formula & space group & theory & result & measured \\
\hline
α-beryllium hydride & No. 72 & revTPSS & cell parameter a 4.095 angstrom; b 8.942 angstrom; unit-cell edge length c 7.657 angstrom & a = 4.16, b = 9.082, c = 7.707 Å (diffraction, on the paper's own axes) \\
Ba2In2Se5 & No. 61 & vdW-DF2 & formation energy -1.3 eV atom⁻¹ & - \\
rocksalt silver bromide & - & B3LYP & calculated smallest direct gap 3.73 eV & AgBr (phase not stated): smallest direct gap 4.44 eV (4.2 K, exciton peak plus binding energy, optical absorption) \\
tetrahydroxydiboron & No. 14 & HSE06 & cell parameter a 8.950 angstrom; b 7.657 angstrom; unit-cell edge length c 8.246 angstrom; β 127.26 degrees & - \\